DFT results

Calculations on PtZn3 in I4/mmm with PET-OMat-S (machine-learned potential) yield an average volume per atom of 14.5 Å3/atom.
Calculations on CrB4 in Pnnm with PET-OMat-S (machine-learned potential) yield an average volume per atom of 7.4 Å3/atom. When CrB4 (Immm) is measured, the volume is 7.45 Å³/atom (diffraction).
With MACE-MPA-0 (machine-learned potential), we obtain for NiPd2PtSi2 in P2_1/m (4 + 4 superlattice) an average volume per atom of 14.1 Å3/atom.
Calculations on BaSrZr2As4 in P-6m2 (1 + 1 superlattice) with SevenNet-0 (machine-learned potential) yield an average volume per atom of 26.4 Å3/atom.
With PBEsol, we obtain for Cu2ScSi2Zr in P2_1/m (1 + 1 superlattice) an average volume per atom of 15.2 Å3/atom.
Calculations on MgCdSc4O2 in R-3m (1 + 1 superlattice) with HSE06 yield an average volume per atom of 16.9 Å3/atom.
Calculations on Ir3Nb in P6_3/mmc with PBEsol yield an average volume per atom of 14.6 Å3/atom. When Ir3Nb (Pm-3m) is measured, the volume is 14.75 Å³/atom (diffraction).
Calculations on CsAuCl4 in C2/c with PET-OMAD-S+D3(BJ) (machine-learned potential) yield an average volume per atom of 28.8 Å3/atom.